Experimentally, BiFeO3 (R3c) has a density of 8.4 g/cm³. Calculations on rhombohedral BiFeO3 with r2SCANh yield a computed smallest direct gap of 3.27 eV, a computed fundamental gap including spin–orbit effects of 3.11 eV, a density of 8.37 g/cc and a ΔE vs. competing phases of 10 meV/atom.
As measured, WO3 (P21/c) has a smallest direct gap of 3.5 eV (direct optical gap, photoelectrochemical). With hybrid DFT (HSE06), we obtain for cubic WO3 [I23] a computed smallest direct gap of 2.96 eV.
Calculations on rhombohedral Bi2SeS2 [R-3m] with hybrid DFT (HSE06) yield a computed smallest direct gap of 1.56 eV.
Calculations on monoclinic Nd2PdPtO5 [Pm] with DFT (r2SCAN) (remark: 4f levels left out) yield a computed smallest direct gap of 1.73 eV.
In experiments on Al2SiO5 (Pnma), the band gap is 9.1 eV (single crystal, XPS valence edge plus core-level electron energy loss onset). With DFT (r2SCAN), we obtain for Al2SiO5 [Imm2] a computed smallest direct gap of 6.16 eV.
As measured, CrO3 (Ama2) has an optical gap of 2.0 eV. Calculations on orthorhombic CrO3 [Pnma] with hybrid DFT (HSE06) yield a computed smallest direct gap of 3.54 eV.
With hybrid DFT (HSE06), we obtain for monoclinic SrCu2SnGeTe4 [Cm] a computed smallest direct gap of 0.55 eV.
With hybrid DFT (HSE06), we obtain for monoclinic Li2Ni9Si3O16 [Cm] a computed smallest direct gap of 4.35 eV.
With hybrid DFT (HSE06), we obtain for triclinic (B3P4H16)(BF4) [P1] a computed smallest direct gap of 6.99 eV.
Calculations on ZrRuPo [F-43m] with hybrid DFT (HSE06) yield a computed smallest direct gap of 0.49 eV.
With HSE06+D3, we obtain for monoclinic Cu2CdGeTe2Se2 [C2] a computed smallest direct gap of 0.95 eV, a computed fundamental gap including spin–orbit effects of 0.82 eV, a density of 6.09 g/cc and a ΔE vs. competing phases of 9 meV/atom.
Calculations on Ca6SnS8 [Fm-3m] with hybrid DFT (HSE06) yield a computed smallest direct gap of 2.23 eV, a density of 2.81 g/cc and a ΔE vs. competing phases of 11 meV/atom.
Calculations on monoclinic PtP2S6 [C2] with hybrid DFT (HSE06) yield a computed smallest direct gap of 2.13 eV.
With hybrid DFT (HSE06), we obtain for GeSiO4 [Cmmm] a computed smallest direct gap of 5.39 eV, a computed fundamental gap including spin–orbit effects of 5.39 eV, a density of 5.37 g/cc and a ΔE vs. competing phases of 113 meV/atom.
Calculations on tetragonal MgBeTe2 [I-42d] with hybrid DFT (HSE06) yield a computed smallest direct gap of 2.86 eV, a computed fundamental gap including spin–orbit effects of 2.58 eV, a density of 4.35 g/cc and a ΔE vs. competing phases of 39 meV/atom.
With hybrid DFT (HSE06), we obtain for rhombohedral P4Se3 [R3m] a computed smallest direct gap of 2.36 eV.